Simulation summary

With GW (G0W0 from PBEsol), we obtain for zinc-blende boron monophosphide (F$\bar{4}$3m, No. 216) a computed minimum direct band gap of 4.289 eV. Measurements on BP (F-43m) find a smallest direct gap of 4.25 eV (film, photo- and electroreflectance).

Calculations on Hf4CO3 (Pmmm) with DFT (LDA) (remark: doubtful: it includes the strain energy of another functional's geometry) yield a formation energy of -2.36 eV/atom.

Calculations on In2GaAlO6 (P-6m2) (+3% uniaxial strain along [0001]) with DFT-PBE yield a cell volume per atom of 11.7 Å^3/atom.

Calculations on InBAsP (Pmm2) with PET-OMat-S (machine-learned potential) (remark: without LO-TO splitting) yield a top zone-centre optical mode of 580 1/cm.

Calculations on AlInO$_3$ (C2/m, No. 12) with rSCAN yield a cell volume per atom of 10.8 Å^3/atom.

With SCAN, we obtain for SiSn (I$\bar{4}$m2, No. 119) an average DOS within approximately ±0.2 eV of the Fermi level of 0.380 states/eV per atom and a ⟨v$_F$⟩ of 13.00 10⁵ m/s.

Calculations on CsNbF$_6$ (cesium hexafluoroniobate(V)) (R$\bar{3}$, No. 148) (-0.5% axial strain in the [0001] direction) with MACE-MPA-0 (machine-learned potential) (remark: doubtful) yield a cell volume per atom of 21.0 Å^3/atom. Measurements on unstrained CsNbF6 (R-3) find a volume of 18.22 Å³/atom (diffraction).

Calculations on TiVGe4 (F222) (+1.6% uniaxial strain along [100]) with PET-MAD-S 1.6 (machine-learned potential) yield a cell volume per atom of 15.2 Å^3/atom.

With DFT-PBE, we obtain for Hg$_2$La (P6/mmm, No. 191) a ρ$_{0λ}$ along c of 7.719 10⁻¹⁶ Ω m².

Calculations on HfNbN2 (P-6m2) with DFT-r2SCAN yield a cell volume per atom of 11.1 Å^3/atom.

With DFT-HSE06, we obtain for HfSe$_4$Sn (P$\bar{3}$m1, No. 164) (P = 3 GPa) (remark: doubtful: the k-points may have missed a band edge, or a crossing of bands) a computed bandgap energy of 0.58 eV.

With PW91, we obtain for Si$_4$Ti$_3$V (Pmmm, No. 47) (uniaxial ε_[100] = +2.4%, ε$_⊥$ = 0) an average DOS within approximately ±0.2 eV of the Fermi level of 0.674 states/eV per atom.

Calculations on MgZn2-type Al$_2$Hf (biaxial ε$_∥$ = +1.6%, (0001) plane) with r²SCAN+rVV10 yield an average DOS within approximately ±0.4 eV of the Fermi level of 0.335 states/eV per atom.

With DFT-r2SCAN, we obtain for CHf$_4$N$_3$ (Cmmm, No. 65) (biaxial ε$_∥$ = +1%, (100) plane) an average DOS within approximately ±0.2 eV of the Fermi level of 0.241 states/eV per atom, a strain energy E$_s$ of 4.160 meV per atom and an average in-plane stress (σ$_{xx}$ + σ$_{yy}$)/2 (tensile > 0) of 5.657 GPa.

Calculations on AsBa$_2$BiCd$_2$F$_2$ (P4mm, No. 99) (biaxial ε$_∥$ = -0.5%, (001) plane) with DFT-PBE yield an electron effective mass m* of 0.21 mₑ.

With DFT (LDA), we obtain for CoNiO$_2$ (P2/m, No. 10) (biaxial ε$_∥$ = +2.4%, (001) plane) (remark: doubtful) an average DOS within approximately ±0.4 eV of the Fermi level of 1.023 states/eV per atom.

Calculations on O$_6$SnSr$_2$Ti (Pmm2, No. 25) with DFT-PBEsol (remark: doubtful) yield a harmonic average of the effective mass of holes over crystal directions of 1.105 mₑ.

With DFT-PBEsol, we obtain for SSeZn$_2$ (P$\bar{4}$m2, No. 115) a cell volume per atom of 20.7 Å^3/atom.

With DFT-PBE, we obtain for SrY2Si2 (P4mm) (-2% uniaxial strain along [001]) a cell volume per atom of 36.6 Å^3/atom.

Calculations on hexagonal nickel sulphide (P63mc starting geometry) with MACE-MPA-0 (machine-learned potential) yield a formation energy of -0.27 eV/atom. When NiS (P63/mmc) is measured, the formation enthalpy is -92.8 kJ/mol (NiAs type, 298 K).

With TASK, we obtain for vacancy-ordered double perovskite cesium titanium(IV) chloride (P = 1.5 GPa) an electron effective mass m* of 3.01 mₑ.

Calculations on a freestanding sheet of Cl$_2$NiO$_2$Sn (uniaxial ε = -0.75% along the shortest lattice translation) with DFT (LDA) yield a net magnetic moment μ of 0.33 Bohr magnetons per atom.

Calculations on Pb4C3Ge (R3m) with rev-vdW-DF2 yield a cell volume per atom of 22.1 Å^3/atom.

Calculations on SiO2 (I4/mmm) (at 3 GPa) with rigid-ion Morse (force field) yield a cell volume per atom of 17.2 Å^3/atom. In the lab, SiO2 (P3221) at ambient pressure shows a volume of 12.58 Å³/atom (298 K, diffraction).